Computed values

## S2Se4Sn2Zr [#12], under 2 GPa
HSE06+D3(BJ) results
calculated smallest direct gap: 1.104 eV

## Pt2S6SeTeTi2 [#8], at the lattice parameters of Sn2Pt2S6TeSe
HSE06+D3(BJ) results
calculated smallest direct gap: 0.729 eV

## HgBe3S2Se2 [Pmm2], +0.8% biaxial strain in the (001) plane
GW (G0W0@PBE) results
calculated smallest direct gap: 2.511 eV

## InGa7As8 [R3m], on the lattice of InGa7P8
hybrid DFT (HSE06) results
calculated smallest direct gap: 1.567 eV

## Ru2SiZr [#225], -3% uniaxial deformation along [001], cell otherwise fixed
evGW0@r2SCAN results
calculated smallest direct gap: 0.847 eV

## tetragonal KN3 [#140], -3% axial strain in the [100] direction
GW (G0W0@HSE06) results
calculated smallest direct gap: 7.703 eV

## GeO3Zn [#38], +1.6% axial strain in the [010] direction
hybrid DFT (HSE06) results
calculated smallest direct gap: 3.359 eV

## BaSnO2 [Pmmn], on the lattice of SrSnO2
hybrid DFT (HSE06) results
calculated smallest direct gap: 1.989 eV

## AcBr2I [#63], +2% axial strain in the [010] direction
PBE0 results
calculated smallest direct gap: 4.632 eV

## AgCl3Zn [#162]
evGW0@r2SCAN results
calculated smallest direct gap: 4.772 eV

## CaGaH5 [#4], biaxially strained by +3% in the (001) plane
hybrid DFT (HSE06) results
calculated smallest direct gap: 4.082 eV
energy relative to the unstrained cell: 4.371 meV/atom
mean in-plane stress, positive in tension: 2.079 GPa

## CsLiGeF6 [P312], -3% biaxial strain in the (0001) plane
HISS results
calculated smallest direct gap: 9.731 eV
energy relative to the unstrained cell: 5.456 meV/atom
mean in-plane stress, positive in tension: -1.818 GPa

## CaCoH6Na [#216]
GW (G0W0@HSE06) results
calculated smallest direct gap: 4.575 eV

## Cl6CsInRb2 [#146]
hybrid DFT (HSE06) results
calculated smallest direct gap: 5.289 eV

## In2AlN3 [P63mc]
DFT (LDA) results
calculated smallest direct gap: 0.488 eV

## K2PtSe2 [#36], at the lattice parameters of K2PtS2
hybrid DFT (HSE06) results
calculated smallest direct gap: 2.630 eV

## La3O8Y [#8]
SOGGA11-X results
calculated smallest direct gap: 7.703 eV

## Ga5In3S3Se5 [#156], biaxially strained by +0.75% in the (0001) plane
MGGAC results
calculated smallest direct gap: 1.869 eV

## Ag2Cl6Zr [#148], biaxially strained by +2% in the (0001) plane
HSE06+D3(BJ) results
calculated smallest direct gap: 4.244 eV
energy relative to the unstrained cell: 2.447 meV/atom
mean in-plane stress, positive in tension: 0.801 GPa

## Co2GeS4 [#121]
TASK results
calculated smallest direct gap: 0.772 eV

## geikielite (MgTiO3) [R-3]
hybrid DFT (HSE06) results
calculated smallest direct gap: 5.267 eV
measured: band gap = 3.7 eV (geikielite)

## BeCdSe2 [#26]
hybrid DFT (HSE06) results
calculated smallest direct gap: 2.501 eV
hole mass (harmonic mean over directions): 0.431 m_e

## monoclinic O4WZn, -2.4% axial strain in the [001] direction
r2SCAN+D3(BJ) results
calculated smallest direct gap: 3.385 eV

## AlIn3P4 [#160]
GW (G0W0@r2SCAN) results
calculated smallest direct gap: 1.837 eV
measured: AlIn3P4 (alloy, P63mc): band gap = 2.05 eV (nanostructure, 300 K, cathodoluminescence)

## beta-Si2W
GW (G0W0@HSE06) results
calculated smallest direct gap: 0.915 eV

## Ca4S3Se [Pm-3m]
hybrid DFT (HSE06) results
calculated smallest direct gap: 3.281 eV

## As2KRbZn2 [#164], at the lattice parameters of RbKZn2P2
M06-SX results
calculated smallest direct gap: 1.134 eV

## H2La2SeTe [#187]
HISS results
calculated smallest direct gap: 2.762 eV

## O2Pd [#186], biaxially strained by +0.5% in the (0001) plane
r2SCAN+rVV10 results
calculated smallest direct gap: 1.676 eV

## CdKLiTe2 [#119], at the lattice parameters of KLiMgTe2
WC results
calculated smallest direct gap: 1.268 eV

## GaAl4P5 [Imm2]
DD-r2SCANH results
calculated smallest direct gap: 2.602 eV

## Sc2InAlN4 [Cmmm], -3% biaxial strain in the (100) plane
TASK results
calculated smallest direct gap: 1.510 eV